{"formula": "SbIn3S6", "sg": "P21/m", "xc": "r2SCAN meta-GGA", "lattice constant a [Å]": 10.77, "unit-cell edge length b [Å]": 3.879, "unit-cell edge length c [Å]": 12.63, "volumetric mass density [g/cm3]": 4.564, "nearest-neighbor distance averaged over all atoms [Å]": 2.508, "interaxial angle β in the conventional cell [°]": 114.8}
{"formula": "ordered Hg0.5Zn0.5Se0.5Te0.5", "sg": "P-4m2, tetragonal", "xc": "LAK", "remark": "doubtful: it includes the strain energy of another functional's geometry", "E_form [eV/atom]": -0.36}
{"formula": "Cs2UO4", "sg": "I4/mmm, tetragonal", "case": "+2.25% biaxial strain in the (001) plane, other dimensions held", "xc": "DFT (PBEsol)", "lowest ω_opt(Γ) (< 0 if imaginary) [cm-1]": 60.75, "one-third of the trace of the high-frequency dielectric tensor": 4.039, "directionally averaged long-wavelength refractive index": 2.010, "refractive index difference ne − no": -0.260}
{"formula": "Pb5S2SeTe2", "sg": "I4mm", "case": "+2% biaxial strain in the (110) plane", "xc": "DFT (PBEsol)", "cell volume per atom [Å³/atom]": 30.9}
{"formula": "Rb2CdGeSe4", "sg": "I-4, tetragonal", "xc": "HSE06 hybrid DFT", "theoretical lowest direct band-gap energy E_dir [eV]": 2.522, "median of the optical transition energies [eV]": 6.306}
{"formula": "TiNi2Al5", "sg": "Cm, monoclinic", "xc": "SevenNet-l3i5 (machine-learned potential)", "cell volume per atom [Å³/atom]": 14.1}
{"formula": "Sc6Ru4FeCo", "sg": "P4/mmm, tetragonal", "case": "+3% uniaxial strain along [100]", "xc": "PBEsol+DMFT", "theoretical energy band gap [eV]": 0.00}
{"formula": "HfReSe3Te", "sg": "P3m1", "xc": "vdW-DF", "density of states N(E) averaged over approximately EF ± 0.2 eV [states/eV per atom]": 0.589, "near-EF spin polarization [%]": 57.38, "maximum local spin moment [Bohr magnetons]": 0.952}
{"formula": "ordered Sc0.6Al0.4N", "sg": "I-4m2, tetragonal", "xc": "PET-MAD-S 1.6 (machine-learned potential)", "bulk modulus B0 [GPa]": 162}
{"formula": "La2NiAlO6", "sg": "R-3, rhombohedral", "case": "spins alternating (10-10) planes", "xc": "r2SCAN meta-GGA", "maximum local spin moment [Bohr magnetons]": 0.890, "energy with respect to the ferromagnetically initialized state [meV per Ni atom]": -101.0}
{"formula": "ScNbO4", "sg": "P-4m2, tetragonal", "experiment": "ScNbO4 (monoclinic wolframite-type, P2/c): band gap 4.8 eV (powder, UV-vis diffuse reflectance)", "xc": "HSE06 hybrid DFT", "theoretical lowest direct band-gap energy E_dir [eV]": 3.547}
{"formula": "Mo4AuGeC2", "sg": "P-6m2, hexagonal", "xc": "DFT (PBEsol)", "elastic modulus C33 [GPa]": 345.4, "elastic modulus C44 [GPa]": 77.76, "νH": 0.340, "aggregate compressional wave velocity VP [km/s]": 5.733, "polycrystalline transverse sound velocity [km/s]": 2.823, "Debye temperature from elastic wave velocities [K]": 397.8}
{"formula": "KSeO4", "sg": "P-1, triclinic", "case": "+2.25% uniaxial strain along [100], other dimensions held", "xc": "HSE06 hybrid DFT", "nearest-neighbor distance averaged over all atoms [Å]": 1.773, "smallest first-neighbour distance of oxygen [Å]": 1.449, "maximum first-shell O–neighbour separation r_max [Å]": 1.616}
{"formula": "C2H12F6N6Ti", "sg": "C2/m", "xc": "r2SCAN+rVV10", "remark": "doubtful", "mh* (harmonic average over directions) [m₀]": 2.194}
{"formula": "Ti3C2Si", "sg": "P63/mmc, hexagonal", "case": "+1% biaxial strain in the (10-10) plane", "xc": "DFT (PBEsol)", "density of states N(E) averaged over approximately EF ± 0.4 eV [states/eV per atom]": 0.309, "strain energy Es [meV per atom]": 3.142, "avg. in-plane stress (+ = tension) [GPa]": 4.195}
{"formula": "ordered CaSrSi0.5Ge0.5", "sg": "P-4m2, tetragonal", "xc": "DFT (PBEsol)", "remark": "without LO-TO splitting", "top zone-centre optical mode [cm-1]": 213}
{"formula": "rutile VO2", "sg": "P42/mnm, tetragonal", "experiment": "volume 9.77 Å³/atom (diffraction)", "xc": "SevenNet-0 (machine-learned potential)", "remark": "doubtful: it relaxed to a cell whose proportions differ from the given one's by over 8%", "cell volume per atom [Å³/atom]": 10.3}
{"formula": "PICl6", "sg": "P-421m, tetragonal", "xc": "r2SCAN+D3(BJ)", "cell volume per atom [Å³/atom]": 30.3}
{"formula": "HgCl2", "sg": "Pnma, orthorhombic", "case": "+4.5% biaxial strain in the (100) plane", "experiment": "unstrained HgCl2 (Pnma): volume 27.37 Å³/atom (diffraction)", "xc": "HSE06+D3", "remark": "doubtful: two programs disagree under rev-vdW-DF2", "cell volume per atom [Å³/atom]": 31.4}
{"formula": "Pb7SnS8", "sg": "Fm-3m, cubic", "xc": "MACE-MPA-0 (machine-learned potential)", "lowest ω_opt(Γ) (< 0 if imaginary) [cm-1]": -57.66}
{"formula": "La6IrO12", "sg": "R-3", "case": "+3% biaxial strain in the (0001) plane", "xc": "r2SCAN meta-GGA", "cell volume per atom [Å³/atom]": 16.6}
{"formula": "Ta3W", "sg": "Immm, orthorhombic", "xc": "r2SCAN meta-GGA", "lattice constant a [Å]": 3.256, "unit-cell edge length b [Å]": 4.626, "unit-cell edge length c [Å]": 9.262, "volumetric mass density [g/cm3]": 17.30, "nearest-neighbor distance averaged over all atoms [Å]": 2.778}
{"formula": "Pd3Al", "sg": "Cmmm", "xc": "r2SCAN meta-GGA", "cell volume per atom [Å³/atom]": 14.6}
{"formula": "ScAgTiSe4", "sg": "Imma, orthorhombic", "case": "on the lattice of ScAgZrSe4", "xc": "SCAN+rVV10", "remark": "doubtful: the gap is so narrow that the bands may be crossed or inverted", "theoretical lowest direct band-gap energy E_dir [eV]": 0.108}